First-principles data

- tetragonal zirconium(IV) oxide, -1% biaxial strain in the (100) plane: PET-MAD-S 1.6 (machine-learned potential) V/N 11.2 Å³/atom; vs experimental value: unstrained ZrO2 (P42/nmc): volume 11.16 Å³/atom (diffraction)
- WPt₃ in P6₃/mmc, No. 194: PBEsol V/N 15.1 Å³/atom
- α-tungsten monoboride: PBEsol V/N 10.3 Å³/atom; vs experimental value: volume 10.27 Å³/atom (diffraction)
- BaMg₂N₂ in P-3m1, No. 164: LDA V/N 15.4 Å³/atom
- NaIF₆ in R-3, No. 148: PBEsol (remark: doubtful) V/N 17.5 Å³/atom
- thortveitite-type cadmium pyrovanadate: PET-OMAD-S (machine-learned potential) V/N 14.0 Å³/atom; vs experimental value: Cd2V2O7 (P-1): volume 12.79 Å³/atom (296 K, diffraction)
- Sc₂AlN₃ in I4/mmm, No. 139, +0.75% uniaxial strain along [001]: vdW-DF-C09 V/N 10.5 Å³/atom
- chalcopyrite cadmium germanium diphosphide in I-42d, No. 122: r²SCAN V/N 22.5 Å³/atom; vs experimental value: volume 22.15 Å³/atom (diffraction)
- Ta₅Pt in Cmmm, No. 65: PET-OMAD-S (machine-learned potential) V/N 17.1 Å³/atom
- SO2 in P1, at 1 GPa: r2SCAN+D3(BJ)-ATM V/N 16.4 Å³/atom; vs experimental value: SO2 (Aea2) at ambient pressure: volume 18.45 Å³/atom (143 K, diffraction)
- Ni3Sn in P63/mmc, -2.4% uniaxial strain along [1-100]: r²SCAN V/N 12.4 Å³/atom; vs experimental value: unstrained Ni3Sn (P63/mmc): volume 12.89 Å³/atom (diffraction)
- ordered Co₂AsPSe₀.₅S₁.₅ in P1, No. 1: r²SCAN V/N 14.1 Å³/atom
- Ge2Sn4SiC in Amm2, -0.8% uniaxial strain along [100]: LDA V/N 23.6 Å³/atom
- ordered Ge₀.₂₅Si₀.₇₅ in I-42d, No. 122, -3% uniaxial strain along [100]: GFN1-xTB (tight binding) V/N 22.3 Å³/atom
- K₂MgH₃F in Immm, No. 71: LDA V/N 14.4 Å³/atom
- CuAg3 in Pm-3m: r²SCAN V/N 15.9 Å³/atom
- ordered Ba₀.₅Sr₀.₅Ga₂O₄ in F-43m, No. 216: SevenNet-l3i5 (machine-learned potential) V/N 13.7 Å³/atom
- ordered ZnSe₀.₅Te₀.₅ in P3m1, No. 156, at 0.5 GPa: HSE06 V/N 25.8 Å³/atom
- ordered AgGaS₁.₅Te₀.₅ in C2, No. 5, -0.75% biaxial strain in the (010) plane: PBEsol V/N 22.8 Å³/atom
- Pd3Al in Pm-3m: PBEsol V/N 14.3 Å³/atom
- Mg2CdZnO4 in P-4m2, at 4 GPa: vdW-DF3-opt2 V/N 12.6 Å³/atom
- Nb₆WZn in I4/mmm, No. 139: HSE06 V/N 17.2 Å³/atom
- Zr2Pt2GaSb in I-42d: HSE06 V/N 20.5 Å³/atom
- Rb₄HCl₂Br in P2/m, No. 10, +1% uniaxial strain along [100]: HSE06 V/N 36.9 Å³/atom
- Nb₂Ru₃Sn₂ in R3m, No. 160: mBEEF V/N 17.2 Å³/atom
- PtPdCuSn in I-4m2, No. 119: MACE-MPA-0 (machine-learned potential) V/N 15.8 Å³/atom
- Ba₂TiMnSe₆ in P-3m1, No. 164, +0.75% biaxial strain in the (0001) plane: r²SCAN (remark: not the ground state) V/N 26.3 Å³/atom
- ordered MgPbP₀.₅As₁.₅ in C2, No. 5: r²SCAN V/N 28.5 Å³/atom
- monobromosilane (SiH₃Br) in Pmn2₁, No. 31: LDA V/N 14.5 Å³/atom
- Ga2AlB2P5 in Cm: MS-PBEl V/N 16.7 Å³/atom
- Pt2Pd3 in I4/mmm, +1% biaxial strain in the (110) plane: HSE06 V/N 15.0 Å³/atom
- Ga5PAs3Sb in R3m: PBEsol V/N 23.3 Å³/atom